First-principles data

## cubic argentous oxide (Ag2O) (Fm-3m)
PBEsol results
density: 8.492 g/cm³
mean distance to the nearest neighbour: 2.451 Å
lattice constant a: 5.659 Å
mean distance from Ag to its 4 nearest neighbours: 2.451 Å
lab value: Ag2O (cubic, Pn-3m): density = 7.14 g/cm³ (289.65 K)

## monoclinic Al2Ga2P2AsSb (Cm), superlattice period 4 + 4
PBEsol results
density: 4.098 g/cm³
mean distance to the nearest neighbour: 2.410 Å
lattice constant a: 13.33 Å
lattice constant b: 4.014 Å
lattice constant c: 13.90 Å
β of the conventional cell: 100.0 °

## ZrSnS3Te (P1), 1 + 1 superlattice
r2SCAN results
density: 3.643 g/cm³
mean distance to the nearest neighbour: 2.467 Å
lattice constant a: 5.985 Å
lattice constant b: 6.178 Å
lattice constant c: 6.678 Å
mean distance from Sn to its 4 nearest neighbours: 2.500 Å

## Al3AsSb2 (P3m1)
PBE results
density: 3.952 g/cm³
mean distance to the nearest neighbour: 2.589 Å
lattice constant a: 4.291 Å
lattice constant c: 10.52 Å
mean distance from Al to its 4 nearest neighbours: 2.630 Å

## orthorhombic Ta2NbCrP4 (Pmn21), superlattice period 2 + 2
PBE results
density: 8.637 g/cm³
mean distance to the nearest neighbour: 2.459 Å
lattice constant a: 3.288 Å
lattice constant b: 13.02 Å
lattice constant c: 5.665 Å
mean distance from Nb to its 6 nearest neighbours: 2.550 Å

## tetragonal ordered BaTe0.5Se0.5 (P4/nmm), superlattice period 4 + 4
PBEsol results
density: 5.135 g/cm³
mean distance to the nearest neighbour: 3.312 Å
lattice constant a: 4.799 Å
lattice constant c: 27.02 Å
mean distance from Te to its 6 nearest neighbours: 3.425 Å
mean distance from Se to its 6 nearest neighbours: 3.352 Å

## monoclinic Hf2Zr2CN3 (Cm), superlattice period 4 + 4
r2SCAN results
density: 10.24 g/cm³
mean distance to the nearest neighbour: 2.264 Å
lattice constant a: 10.74 Å
lattice constant b: 3.238 Å
lattice constant c: 11.24 Å
β of the conventional cell: 100.0 °

## tetragonal ordered Mo0.5W0.5O3 (P4mm), superlattice period 1 + 1
PBEsol results
density: 5.597 g/cm³
mean distance to the nearest neighbour: 1.814 Å
lattice constant a: 5.298 Å
lattice constant c: 3.972 Å
mean distance from W to its 6 nearest neighbours: 1.928 Å
mean distance from Mo to its 6 nearest neighbours: 1.922 Å

## La4BiSbO4 (P4/mmm), 1 + 1 superlattice
r2SCAN results
density: 6.759 g/cm³
mean distance to the nearest neighbour: 2.628 Å
lattice constant a: 4.062 Å
lattice constant c: 14.15 Å
mean distance from Bi to its 20 nearest neighbours: 3.966 Å
mean distance from Sb to its 20 nearest neighbours: 3.875 Å

## Co3Ni (Imm2)
PBEsol results
density: 9.449 g/cm³
mean distance to the nearest neighbour: 2.433 Å
lattice constant a: 2.447 Å
lattice constant b: 7.932 Å
lattice constant c: 4.264 Å
mean distance from Ni to its 12 nearest neighbours: 2.447 Å

## monoclinic TaAsP (P2/m), superlattice period 1 + 1
PBE results
density: 9.223 g/cm³
mean distance to the nearest neighbour: 2.538 Å
lattice constant a: 7.706 Å
lattice constant b: 3.358 Å
lattice constant c: 8.595 Å
β of the conventional cell: 111.7 °

## trigonal ZrSnS2TeSe (P3m1), superlattice period 2 + 2
PBE+D3(BJ) results
density: 5.380 g/cm³
mean distance to the nearest neighbour: 2.660 Å
lattice constant a: 3.757 Å
lattice constant c: 24.27 Å
mean distance from Se to its 3 nearest neighbours: 2.703 Å
mean distance from Te to its 3 nearest neighbours: 2.909 Å

## orthorhombic HfZrGeSiS2 (Pmm2), superlattice period 1 + 1
PBEsol results
density: 7.205 g/cm³
mean distance to the nearest neighbour: 2.605 Å
lattice constant a: 3.551 Å
lattice constant b: 3.552 Å
lattice constant c: 7.941 Å
mean distance from Zr to its 9 nearest neighbours: 2.738 Å

## orthorhombic TiZrSi (Cmcm)
PBEsol results
density: 5.343 g/cm³
mean distance to the nearest neighbour: 2.624 Å
lattice constant a: 3.796 Å
lattice constant b: 9.860 Å
lattice constant c: 5.553 Å
mean distance from Si to its 9 nearest neighbours: 2.729 Å

## orthorhombic CoPtPdNi (Pmmm)
PBE results
density: 12.99 g/cm³
mean distance to the nearest neighbour: 2.637 Å
lattice constant a: 3.636 Å
lattice constant b: 3.819 Å
lattice constant c: 3.858 Å
mean distance from Co to its 12 nearest neighbours: 2.667 Å

## orthorhombic silicon(IV) sulfide (Ibam)
PBE+D3(BJ) results
density: 2.161 g/cm³
mean distance to the nearest neighbour: 2.145 Å
lattice constant a: 5.386 Å
lattice constant b: 9.512 Å
lattice constant c: 5.532 Å
mean distance from S to its 2 nearest neighbours: 2.145 Å
lab value: density = 2.02 g/cm³ (orthorhombic), a = 5.564 Å (structure determination, on the paper's own axes)

## tetragonal ordered In0.5Ga0.5P (P-4m2)
PBEsol results
density: 4.516 g/cm³
mean distance to the nearest neighbour: 2.439 Å
lattice constant a: 3.993 Å
lattice constant c: 17.05 Å
mean distance from P to its 4 nearest neighbours: 2.452 Å

## monoclinic Pd2CoNiGe2Si2 (Pm), superlattice period 2 + 2
PBEsol results
density: 8.019 g/cm³
mean distance to the nearest neighbour: 2.357 Å
lattice constant a: 5.453 Å
lattice constant b: 3.372 Å
lattice constant c: 11.98 Å
β of the conventional cell: 90.33 °

## α-beryllium dichloride
PBE+D3(BJ) results
density: 2.002 g/cm³
mean distance to the nearest neighbour: 2.026 Å
lattice constant a: 5.202 Å
lattice constant b: 9.826 Å
lattice constant c: 5.188 Å
mean distance from Cl to its 2 nearest neighbours: 2.026 Å
lab value: density = 1.899 g/cm³ (α' (metastable, orthorhombic body-centred, SiS2 type)), a = 5.285, b = 9.807, c = 5.227 Å (diffraction, on the paper's own axes)

## trigonal V4Ga2PN (P-3m1), superlattice period 1 + 1
PBE results
density: 6.066 g/cm³
mean distance to the nearest neighbour: 2.281 Å
lattice constant a: 3.095 Å
lattice constant c: 12.81 Å
mean distance from N to its 6 nearest neighbours: 2.029 Å
mean distance from P to its 6 nearest neighbours: 2.275 Å

## HfZrSn2O8 (P21), 2 + 2 superlattice
r2SCAN results
density: 7.076 g/cm³
mean distance to the nearest neighbour: 2.067 Å
lattice constant a: 5.796 Å
lattice constant b: 4.804 Å
lattice constant c: 10.80 Å
β of the conventional cell: 97.71 °

## tetragonal La2AlGaO6 (P4/mmm), superlattice period 1 + 1
PBEsol results
density: 7.012 g/cm³
mean distance to the nearest neighbour: 2.049 Å
lattice constant a: 3.819 Å
lattice constant c: 7.640 Å
mean distance from Al to its 6 nearest neighbours: 1.892 Å
mean distance from Ga to its 6 nearest neighbours: 1.927 Å

## AgPt (P3m1), 2 + 2 superlattice
PBE results
density: 15.29 g/cm³
mean distance to the nearest neighbour: 2.813 Å
lattice constant a: 2.813 Å
lattice constant c: 9.601 Å
mean distance from Ag to its 12 nearest neighbours: 2.864 Å
mean distance from Pt to its 12 nearest neighbours: 2.848 Å

## tetragonal Ba2F2IBr (P4mm), superlattice period 1 + 1
PBE results
density: 5.027 g/cm³
mean distance to the nearest neighbour: 2.959 Å
lattice constant a: 4.565 Å
mean distance from I to its 18 nearest neighbours: 4.034 Å
mean distance from Br to its 18 nearest neighbours: 3.928 Å